Simulation summary

| Compound | Symmetry | Case | Functional | Remark | Result | experiment |
|---|---|---|---|---|---|---|
| AlCuPd2 | Fm-3m, No. 225 | - | HSE06 | - | density of states within about 0.2 eV of the Fermi energy 0.328 states/eV per atom; Fermi-surface average of vF 9.527 10⁵ m/s | - |
| CoFe2Ni4 | Imm2, No. 44 | using the Fe2PtNi4 cell parameters | HISS | - | density of states within about 0.2 eV of the Fermi energy 0.274 states/eV per atom; spin polarisation of the electronic states near the Fermi level -34.73 %; largest single-site spin moment (m_max) 3.363 μB | - |
| platinum | - | - | r²SCAN | - | density of states within about 0.2 eV of the Fermi energy 1.773 states/eV per atom; Fermi-surface average of vF 4.316 10⁵ m/s; Hill shear modulus 52.61 GPa; modulus of elasticity (Hill average) 148.3 GPa; elastic constant C11 332.1 GPa; elastic constant C12 244.8 GPa | shear modulus 63 GPa, Young's modulus 173 GPa (fcc, 293 K), C11 347 GPa (fcc), C12 245.8 GPa (single crystal, 300 K, inelastic X-ray scattering) |
| RuTi3 | Pm-3n, No. 223 | - | r²SCAN | - | density of states within about 0.2 eV of the Fermi energy 1.346 states/eV per atom | - |
| CaGa2La2Ni4 | C2/m, No. 12 | +1.5% [001]/[010] shear strain | TASK | - | density of states within about 0.2 eV of the Fermi energy 0.561 states/eV per atom | - |
| BGdPd3 | Pm-3m, No. 221 | - | TASK | - | density of states within about 0.2 eV of the Fermi energy 0.552 states/eV per atom; spin polarisation of the electronic states near the Fermi level -1.45 %; largest single-site spin moment (m_max) 6.803 μB | - |
| InMgNiPt | F-43m, No. 216 | under uniaxial strain of +1% in the [111] direction | r²SCAN | - | density of states within about 0.2 eV of the Fermi energy 0.503 states/eV per atom; Fermi-surface average of vF 6.793 10⁵ m/s; energy relative to the unstrained structure 0.804 meV/atom; uniaxial stress (+ tensile, − compressive) 1.724 GPa | - |
| Mn2Fe2Pt3 | Cm | on the lattice of Mn2Fe2Co3 | PBEsol | doubtful: a control may not isolate what it is meant to, or may not be quite as described | density of states within about 0.2 eV of the Fermi energy 1.018 states/eV per atom; spin polarisation of the electronic states near the Fermi level 2.85 %; largest single-site spin moment (m_max) 0.833 μB | - |
| CoO6PdSr | P312, No. 149 | - | r²SCAN | - | density of states within about 0.2 eV of the Fermi energy 0.490 states/eV per atom; spin polarisation of the electronic states near the Fermi level -99.35 %; largest single-site spin moment (m_max) 1.201 μB | - |
| shandite Co3S2Sn2 | - | under biaxial strain of -1.5% in the (10-10) plane | r²SCAN | - | density of states within about 0.2 eV of the Fermi energy 0.280 states/eV per atom; spin polarisation of the electronic states near the Fermi level 98.21 %; largest single-site spin moment (m_max) 0.478 μB | unstrained Co3S2Sn2 (rhombohedral shandite, R-3m): ordered moment 0.3 μB (for Co, earlier transport measurements as cited) |
| Al4InRu5 | P4/mmm, No. 123 | - | r2SCAN+rVV10 | - | density of states within about 0.2 eV of the Fermi energy 0.822 states/eV per atom | - |
| CsCl-type InY | - | - | optB88-vdW | - | density of states within about 0.2 eV of the Fermi energy 0.540 states/eV per atom; Fermi-surface average of vF 4.234 10⁵ m/s; Hill shear modulus 19.84 GPa; modulus of elasticity (Hill average) 53.60 GPa; elastic constant C11 67.71 GPa; elastic constant C12 55.92 GPa | - |
| Cu5Ta3 | P4/mmm, No. 123 | under biaxial strain of +2.4% in the (001) plane | PBEsol | - | density of states within about 0.2 eV of the Fermi energy 0.940 states/eV per atom; mean in-plane stress (negative in compression) 3.052 GPa | - |
| LaFeO3 | Imma | +1.6% biaxial strain in the (001) plane, other dimensions held | PBEsol | - | density of states within about 0.2 eV of the Fermi energy 0.558 states/eV per atom; spin polarisation of the electronic states near the Fermi level -60.56 %; largest single-site spin moment (m_max) 2.588 μB | unstrained LaFeO3 (Pnma): ordered moment 4.65 μB (for Fe, 43 K, neutron powder diffraction) |
| B3In2P4Sb | Cm, No. 8 | - | PBEsol | - | density of states within about 0.2 eV of the Fermi energy 0.087 states/eV per atom | - |
| VFeCoNi | Pmmm | - | MVS | doubtful | density of states within about 0.2 eV of the Fermi energy 0.446 states/eV per atom; Fermi-surface average of vF 3.345 10⁵ m/s; spin polarisation of the electronic states near the Fermi level -88.02 %; largest single-site spin moment (m_max) 2.439 μB | - |